Computed values

We ran LAK on zinc-blende GaN (space group F-43m) (+2% biaxial strain in the (110) plane) and found that its volume per atom is 12.2 Å^3/atom. In experiments on unstrained GaN (P63mc), the volume is 11.52 Å³/atom (diffraction).